DFT results

formula	space group	system	functional	remark	result	experimental value
Y2Ni2Te (yttrium nickel telluride)	P-6m2	-	r2SCAN meta-GGA	without LO-TO splitting	highest zone-center phonon frequency 240 cm-1	-
MgAl2S4	P-42m	-	DFT-LDA	-	computed band gap 2.8 eV	MgAl2S4 (Pnma): band gap 4.14 eV (single crystal, 300 K, optical energy gap)
ZrSi2Ge	I4/mmm	-	DFT (PBEsol)	-	resistivity times mean free path, ρλ (along c) 9.682 10⁻¹⁶ Ω m²	-
GaAl4BN6	Cm	-	r2SCAN meta-GGA	-	mean electron effective mass 0.32 m_e	-
Cs3La3S3Te2Se	Cm	-	r2SCAN meta-GGA	-	formation energy -2.0 eV/atom	-
wurtzite InAs	-	under uniaxial strain of +2% in the [11-20] direction	DFT-LDA	without LO-TO splitting	highest zone-center phonon frequency 214 cm-1	InAs (P63mc): highest zone-centre phonon 217.2 cm⁻¹ (nanostructure, 78 K, Raman scattering)
CaPdAg4 intermetallic	F-43m	-	OFR2	-	density of states within about 0.2 eV of the Fermi level 0.261 states/eV per atom	-
TaWMo4 intermetallic	C2/m	-	DFT (PBEsol)	-	volume 16 Å³/atom	-
Ca2H2O2ClBr	P3m1	-	HSE06+BSE	-	refractive index at 589 nm with excitons 1.911	-
V6WO12	R-3	on the lattice of In6WO12	r2SCAN meta-GGA	-	net magnetic moment 0.6 μB/atom	-
CuAlS2 (copper aluminum sulfide)	P4_2/m	-	PET-OMAD-S (machine-learned potential)	-	volume 22 Å³/atom	CuAlS2 (I-42d): volume 18.57 Å³/atom (diffraction)
Ta2GaC (tantalum gallium carbide)	R-3m	-	vdW-DF-cx	doubtful: it includes the strain energy of another functional's geometry	energy relative to the R3m structure 97.24 meV/atom	-
IrSbP	P2_1/c	(001)-plane biaxial strain: -1.5%	r2SCAN meta-GGA	-	lattice constant a 6.151 Å; lattice constant b 6.099 Å; lattice constant c 6.290 Å; density 10.46 g/cm³; mean distance to the nearest neighbour 2.400 Å; shortest distance from P to its first shell of neighbours 2.335 Å	-
LaYRu2Co2B4	C222	under uniaxial strain of +0.75% in the [100] direction	BEEF-vdW	-	density of states within about 0.2 eV of the Fermi level 0.288 states/eV per atom; energy relative to the unstrained cell 0.615 meV/atom; uniaxial stress, positive in tension 2.088 GPa	-
PdSe2Br2Cl4	P-1	-	TASK	doubtful	mean electron effective mass 2.03 m_e	-
Sn2Cd3S2Te3	C2/m	on the lattice of Sn2Ge3S2Te3	DFT (PBEsol)	without LO-TO splitting	highest zone-center phonon frequency 201 cm-1	-
AgZnGe (silver zinc germanide)	F-43m	-	AM05	-	bulk modulus 81 GPa	-
Pb4SbSe2Br	I4/mmm	-	DFT (PBEsol)	-	bulk modulus 45 GPa	-
Sc2Ge (scandium germanide)	P-3m1	-	DFT-LDA	-	elastic constant C44 11.47 GPa	-
In3N2P	P3m1	under uniaxial strain of +3% in the [11-20] direction	HSE06 hybrid DFT	-	density of states within about 0.4 eV of the Fermi level 0.048 states/eV per atom; energy relative to the unstrained cell 5.921 meV/atom; uniaxial stress, positive in tension 3.463 GPa	-
TiMoCAs	P-6m2	lattice fixed to that of TiNbCAs	r²SCAN-L	-	computed band gap 0.0 eV	-
Y2Ir2Zn intermetallic	Immm	-	OFR2	-	density of states within about 0.2 eV of the Fermi level 0.491 states/eV per atom	-
Be2ZnHgS4 (beryllium zinc mercury sulfide)	P-42m	(001)-plane biaxial strain: -0.5%	DFT (PBEsol)	-	volume 18 Å³/atom	-
chalcopyrite MgSiAs2	-	-	PET-MAD-S 1.6+D3(BJ) (machine-learned potential)	-	formation energy -0.4 eV/atom	-